DFT results

LaLuNb2O8 (Cm), -2% biaxial strain in the (001) plane by r²SCAN (remark: without LO-TO splitting) -> highest-frequency Γ mode without LO–TO splitting 861 1/cm
ZrS2Br2 (C2/m) by r2SCAN+D3(BJ) -> hole effective mass (harmonic mean over directions) 2.491 mₑ
SrAuSb (P-6m2), [11-20] axis strained by +1.6%, remaining dimensions unchanged by GGA-PBEsol (remark: without LO-TO splitting) -> highest-frequency Γ mode without LO–TO splitting 151 1/cm
Al4P3N (Pm-3m) by r²SCAN -> density 3.120 g/cm3, average nearest-neighbor distance 2.427 angstrom, unit-cell parameter a 4.854 angstrom, mean separation ⟨d⟩ between nitrogen and its 6 closest neighbors 2.427 angstrom, mean separation ⟨d⟩ between phosphorus and its 6 closest neighbors 2.427 angstrom
NaLi2BiI6 (R3), (0001)-plane biaxial strain: +1.5% by DD-RSH-CAM+SOC -> theoretical lowest direct bandgap 2.903 eV
LaAuSe2 (C2/m), (001)-plane biaxial strain: -3% by r2SCAN+D3(BJ) -> mean atomic volume 28.5 Å^3/atom
FePd (I41/amd), (001)-plane biaxial strain: -0.5% by r²SCAN -> unit-cell parameter a 3.740 angstrom, cell parameter along the c axis 7.842 angstrom, density 9.824 g/cm3, average nearest-neighbor distance 2.645 angstrom, minimum distance from Fe to its nearest neighbors 2.645 angstrom, distance from iron to the furthest atom in its first coordination sphere 2.709 angstrom
B2 VRu (Pm-3m), (110)-plane biaxial strain: +3% by GGA-PBEsol -> mean atomic volume 13.5 Å^3/atom [measured: unstrained VRu (Pm-3m): volume 13.37 Å³/atom (diffraction)]
LiBSe2 (I-42d) by r²SCAN -> unit-cell parameter a 5.682 angstrom, cell parameter along the c axis 8.809 angstrom, density 4.103 g/cm3, average nearest-neighbor distance 2.194 angstrom
Ir3Ga (Cmmm) by LDA (VWN) -> near-Fermi-level density of states (DOS, window half-width ≈ 0.2 eV) 0.744 states/eV per atom, Fermi-surface average of v_F 4.804 10⁵ m/s
CuNb2Sb3 (P-4m2), +0.75% uniaxial deformation along [001] by MN12-SX -> near-Fermi-level density of states (DOS, window half-width ≈ 0.2 eV) 0.393 states/eV per atom
Mo2IrSi3 (P4/mmm) by BLYP (remark: doubtful: it includes the strain energy of another functional's geometry) -> formation energy 0.07 eV/atom
Sr2PdAg (P4/mmm) by HISS -> elastic constant C13 19.54 GPa, elastic constant C33 53.96 GPa, elastic constant C44 13.43 GPa, Poisson's ratio from the Hill-averaged bulk and shear moduli 0.294, polycrystalline P-wave velocity 3.061 km/s, polycrystalline shear wave velocity 1.653 km/s
cubic BaTiO3 (Pm-3m) by HISS -> ω_max(Γ) of the simulation cell 797.5 1/cm
ZnInAl (P4/nmm) by HSE (remark: without LO-TO splitting) -> highest-frequency Γ mode without LO–TO splitting 250 1/cm
In2Al3PAs4 (I-4m2), +1.2% shear deformation between [001] and [100] by r²SCAN (remark: without LO-TO splitting) -> highest-frequency Γ mode without LO–TO splitting 412 1/cm
θ-Al2O3, 1.5 GPa by r²SCAN -> lowest optical-branch frequency at the BZ center (negative for an imaginary mode) 200.6 1/cm, orientation-averaged phonon thermal conductivity at 300 K 41.65 W/(m·K), direction-averaged lattice contribution to the thermal conductivity at 300 K with every element isotopically pure 41.73 W/(m·K) [measured: Al2O3 (phase not stated) at ambient pressure: thermal conductivity 30 W/(m K) (298 K, bulk)]
Zn3Si (P63/mmc) by HSE -> theoretical E_g 0.00 eV
antiperovskite K3AuO by LDA -> mean atomic volume 26.0 Å^3/atom [measured: volume 28.78 Å³/atom (diffraction)]
V2TaSn (Cmcm), same cell size and shape as Ti2TaSn by HSE -> lowest optical-branch frequency at the BZ center (negative for an imaginary mode) 19.06 1/cm
RbMg4Sb3 (P4/mmm) by PET-OMat-S (machine-learned potential) (remark: without LO-TO splitting) -> highest-frequency Γ mode without LO–TO splitting 263 1/cm
Mg2Ag3Sn (C2/m) by GGA-PBEsol (remark: doubtful: the cells may differ in a second way, such as a distortion that only some of them made, so their differences needn't come from the stated change) -> unit-cell parameter a 7.939 angstrom, b-axis lattice constant 4.804 angstrom, cell parameter along the c axis 5.861 angstrom, average nearest-neighbor distance 2.849 angstrom
BaMgPdZn (Cm) by HSE12s -> near-Fermi-level density of states (DOS, window half-width ≈ 0.4 eV) 0.490 states/eV per atom
BeHgZnTe3 (Imm2) by HSE12s -> theoretical E_g 1.72 eV
ScHfN2 (P4/mmm) by GGA-PBEsol -> formation energy -2.06 eV/atom
SrFeF6 (R-3) by SOGGA11 (remark: doubtful) -> mean atomic volume 18.0 Å^3/atom
Pb2ZnS3 (Cmcm) by GGA-PBEsol (remark: without LO-TO splitting) -> highest-frequency Γ mode without LO–TO splitting 319 1/cm
La2InGa3Al4 (Amm2), [001] axis strained by +1.6%, remaining dimensions unchanged by GGA-PBEsol -> lowest optical-branch frequency at the BZ center (negative for an imaginary mode) 68.83 1/cm
H (Pa-3), at 3 GPa by HSE06+D3 (remark: doubtful: two programs disagree under rVV10) -> lowest optical-branch frequency at the BZ center (negative for an imaginary mode) 125.2 1/cm
CdTe (Cm) by GGA-PBEsol -> mean atomic volume 34.2 Å^3/atom [measured: CdTe (F-43m): volume 34.01 Å³/atom (diffraction)]
SrTiSi2O7 (Cmcm), [001] axis strained by +1.5%, remaining dimensions unchanged by r²SCAN (remark: without LO-TO splitting) -> highest-frequency Γ mode without LO–TO splitting 1244 1/cm
NaLiSc2Te4 (I-4) by GGA-PBEsol -> hole effective mass (harmonic mean over directions) 2.671 mₑ, Hill-averaged shear modulus G_H 3.61 GPa, Hill-averaged Young's modulus 10.28 GPa, elastic constant C11 30.07 GPa, elastic constant C12 20.48 GPa